DFT results

Formula, Space group, System, Theory, Remark, Result, measured
TaFeSe4, "P-6m2, No. 187", using the FeTaS4 cell parameters, LDA, -, DOS near EF (about ±0.2 eV) 0.702 states/eV per atom; degree of spin polarisation around EF -8.07 %; highest spin moment of any atom 1.419 μ_B, -
WMoTe4, P-6m2, -, rev-vdW-DF2, -, cell volume per atom 25.4 Å³/atom, -
Al2V8C3N3, "P3m1, No. 156", -, GGA-PBEsol, -, computed energy gap 0.00 eV, -
Ni9Pt2Fe, "P4/mmm, No. 123", "+2% strain along the [001] axis, no transverse cell relaxation", PET-OMat-S (machine-learned potential), -, strain energy per atom 3.920 meV atom⁻¹; uniaxial stress (tension positive) 5.252 GPa, -
Te2P2O9, "Cc, No. 9", uniaxially strained by +1% along [100], GGA-PBEsol, -, hole effective mass (harmonic mean over directions) 2.428 m0; strain energy per atom 0.410 meV atom⁻¹; uniaxial stress (tension positive) 1.135 GPa, -
Pb2SSe, P4/mmm, +2% uniaxial strain along [001], GGA-PBEsol, -, minimum optical phonon frequency ω_min at the Γ point (imaginary modes negative) -46.81 cm-1, -
ordered Ge0.875Sn0.125, "P3m1, No. 156", ε_biax = -1.5% in the (0001) plane, GFN1-xTB (tight binding), without LO-TO splitting, ω_max(Γ) 251 cm-1, "Ge0.875Sn0.125 (alloy, diamond cubic, biaxially strained, Fd-3m): highest zone-centre phonon = 295 cm⁻¹ (film, 125 K, Raman spectroscopy)"
In2GaAlSe6, R3, "+2.25% uniaxial strain along [0001], other dimensions held", GGA-PBEsol, -, strain energy per atom 3.712 meV atom⁻¹; uniaxial stress (tension positive) 2.334 GPa, -
Mn2PbRb3F9, "P4/mmm, No. 123", -, PBE+U, -, unit-cell edge length a 4.571 Å; c-axis length 13.35 Å, -
Zr2LuKO6, "Pmm2, No. 25", -, MACE-MPA-0 (machine-learned potential), without LO-TO splitting, ω_max(Γ) 721 cm-1, -
FeMgO2, "Pmmm, No. 47", ε_biax = +1% in the (001) plane, LDA, doubtful, DOS near EF (about ±0.4 eV) 0.701 states/eV per atom, -
Ga5AlN6, "P-6m2, No. 187", -, HSE06@PBE, -, computed energy gap 2.56 eV, -
boron nitride (BN), "P63/mmc, No. 194", "biaxially strained by +3.6% in the (0001) plane, cell otherwise fixed", HSE03, -, computed smallest valence-to-conduction band gap at the same k-point 4.359 eV, "BN (hexagonal (layered), P63/mmc): smallest direct gap = 6.42 eV (film, 300 K, photocurrent excitation spectroscopy)"
FeNi, "C2/m, No. 12", uniaxially strained by +1.5% along [010], MEAM (force field), -, cell volume per atom 11.6 Å³/atom, unstrained FeNi (P4/mmm): volume = 11.49 Å³/atom (diffraction)
PbGe2C, "P-6m2, No. 187", -, AM05, -, cell volume per atom 20.7 Å³/atom, -
ZrWN2, P-3m1, -, GGA-PBE, -, DOS near EF (about ±0.2 eV) 0.281 states/eV per atom; avg. Fermi velocity vF 3.938 10⁵ m/s, -